Computed values

compound; space group; case; experimental value; theory; remark; result
ordered Mg0.25Hg0.75Se0.75Te0.25; Amm2, orthorhombic; -; -; PET-OMat-S (machine-learned potential); -; volume 31.4 Å³ per atom
MgMn2PbO6; R3; -; -; MACE-MPA-0 (machine-learned potential); doubtful: this method may have relaxed the cell to another structure than the given one; volume 11.5 Å³ per atom
CaBAsO5; P3_121, trigonal; using the CaBPO5 cell parameters; -; PBEsol; -; conduction-band effective mass 0.57 m₀
MgTe; R-3m; -; -; HSE12s; -; conduction-band effective mass 0.38 m₀
TiPt3Al5; Imm2, orthorhombic; -; -; r2SCAN; -; volume 17.4 Å³ per atom
ZrAs2O6F2; P-3m1, trigonal; uniaxial [0001] strain of +2.4%, laterally clamped; -; GW (G₀W₀@HSE06); -; calculated lowest direct band-gap energy E_dir 7.457 eV
UFeS3; Cmcm, orthorhombic; -; -; BEEF-vdW; -; "N(E) within ~0.2 eV of E_F 1.038 states/eV per atom; spin polarisation of the electronic states near the Fermi level 94.16 %; maximum local spin moment 1.959 Bohr magnetons"
Sr2NiO3I; P4/nmm, tetragonal; -; -; r2SCAN; -; bulk elastic modulus 35 GPa
InB3NP3; Pm; at 9 GPa; -; r2SCAN; -; "spectral reflectance at 589 nm 35.11 %; refractive index at a wavelength of 193 nm 1.663; extinction coefficient k at 193 nm 2.160"
ordered Cd0.75Mg0.25S0.5Te0.5; Pmm2, orthorhombic; -; -; r2SCAN; -; m_h* (harmonic average over directions) 0.343 m₀
ZrVS3Se; Pm, monoclinic; +1.5% strain applied along the [010] axis; -; r2SCAN+rVV10; -; calculated VBM–CBM gap 0.00 eV
Pb2SnHg2Te5; R3m; -; -; SevenNet-l3i5 (machine-learned potential); -; formation energy from the elements -0.23 eV per atom
TiW; I4_1/amd, tetragonal; -; -; EAM (force field); -; volume 16.9 Å³ per atom
EuNi; Cmcm, orthorhombic; -; -; PET-OMat-S (machine-learned potential); without LO-TO splitting; highest phonon wavenumber at q = 0 (without LO–TO splitting) 217 cm⁻¹
ordered Cd0.5Hg0.5Se; R-3m, rhombohedral; -; -; PBEsol; -; "N(E) within ~0.4 eV of E_F 0.381 states/eV per atom; energy per atom referenced to the P4/mmm atomic arrangement 15.89 meV/atom"
Mg3Ni3P4; P-43m, cubic; -; -; LDA; -; formation energy from the elements -0.49 eV per atom
VNi; R-3m; -; -; MEAM (force field); -; energy relative to the CsCl-type phase 147.7 meV/atom
K5AgO2Se; P4/mmm, tetragonal; using the K5AgO2Po cell parameters; -; PET-MAD-S 1.6 (machine-learned potential); -; "Voigt–Reuss–Hill shear modulus 9.37 GPa; Hill Young's modulus E_H 24.15 GPa; second-order elastic constant C11 35.30 GPa; second-order elastic constant C12 5.87 GPa; second-order elastic constant C13 11.36 GPa; second-order elastic constant C33 46.10 GPa"
Ca2Pd2Sn3Pb; Cm; -; -; PBEsol; -; volume 23.1 Å³ per atom
WN; Pnma; -; WN (P-6m2): volume = 10.23 Å³/atom (diffraction); MS0; -; volume 10.1 Å³ per atom
NpP; Pm-3m; -; -; WC; -; calculated VBM–CBM gap 0.00 eV
Ba4NiAgO8; Cmmm; +1% uniaxial strain along [100]; -; PET-OMat-S (machine-learned potential); -; volume 16.3 Å³ per atom
WCo4Au4; Cm, monoclinic; -; -; r2SCAN; doubtful; formation energy from the elements 0.28 eV per atom
GdInCl6; C2/c; -; -; MACE-MPA-0+D3(BJ) (machine-learned potential); without LO-TO splitting; highest phonon wavenumber at q = 0 (without LO–TO splitting) 269 cm⁻¹
CsZn2I5; C2; -; -; PBEsol+D3; -; conduction-band effective mass 0.35 m₀
MgAu2CoC; P4/mmm, tetragonal; using the MgRh2CoC cell parameters; -; LDA+SOC; -; "N(E) within ~0.2 eV of E_F 0.662 states/eV per atom; maximum local spin moment 0.568 Bohr magnetons; largest absolute orbital contribution to an atom's magnetic moment 0.035 Bohr magnetons"
Si2H6Cl5SeTa; Cmc2_1, orthorhombic; -; -; rVV10; -; calculated lowest direct band-gap energy E_dir 2.375 eV
CdS (cadmium sulphide); P3m1, trigonal; -; CdS (F-43m): volume = 24.81 Å³/atom (diffraction); PBEsol; -; volume 24.8 Å³ per atom
HfNi2Al5; I4/mmm, tetragonal; -; -; SCAN; -; calculated VBM–CBM gap 0.00 eV
ZrAuAg; I4mm; -; -; HSE06; -; calculated VBM–CBM gap 0.00 eV
CO2 (carbon dioxide); Pbcn, orthorhombic; -; CO2 (alpha-CO2 (cubic), Pa-3): highest zone-centre phonon = 2344 cm⁻¹ (film, 65 K, infrared transmission spectroscopy); LDA; without LO-TO splitting; highest phonon wavenumber at q = 0 (without LO–TO splitting) 2398 cm⁻¹
C34H22S4; C2/m, monoclinic; -; -; HSE06+D3(BJ); -; calculated VBM–CBM gap 1.24 eV